{"formula": "ordered Ga0.25Al0.75N", "sg": "#215", "xc": "HSE06", "calculated band gap [eV]": 4.66, "measured": "Ga0.25Al0.75N (alloy, wurtzite, P63mc): band gap 5.25 eV (film, 300 K, deep-UV photoluminescence)"}
{"formula": "ordered ZnS0.6Se0.4", "sg": "#166", "xc": "WC", "calculated band gap [eV]": 0.00}
{"formula": "GaN", "sg": "#160", "case": "-1.6% isotropic strain within the (0001) plane", "xc": "DD-PBE0", "calculated band gap [eV]": 3.36, "measured": "unstrained GaN (P63mc): band gap 3.4 eV (bulk)"}
{"formula": "ordered ZnS0.625Te0.375", "sg": "#156", "xc": "HSE06", "calculated band gap [eV]": 1.19}
{"formula": "Br4Cs5H", "sg": "#12", "xc": "HSE06", "calculated band gap [eV]": 4.08}
{"formula": "Br2Cl4K2S", "sg": "#87", "xc": "PBEsol", "calculated band gap [eV]": 1.69}
{"formula": "CaCdSi", "sg": "#194", "xc": "HSE06", "calculated band gap [eV]": 0.00}
{"formula": "CsLi2RhCl6", "sg": "R-3", "xc": "LDA", "calculated band gap [eV]": 1.83}
{"formula": "PbSn", "sg": "R-3m", "case": "-2% uniaxial strain along [1-100]", "xc": "HSE06", "calculated band gap [eV]": 0.00}
{"formula": "C5N4", "sg": "#161", "case": "at p = 1 GPa", "xc": "LC-ωPBE", "calculated band gap [eV]": 13.39}
{"formula": "SbTiZn2", "sg": "#119", "xc": "M06-SX", "calculated band gap [eV]": 0.00}
{"formula": "In2Ga2PSb3", "sg": "Cm", "case": "at 3 GPa", "xc": "optB86b-vdW", "remark": "doubtful: the gap is so narrow that the bands may be crossed or inverted", "calculated band gap [eV]": 0.09}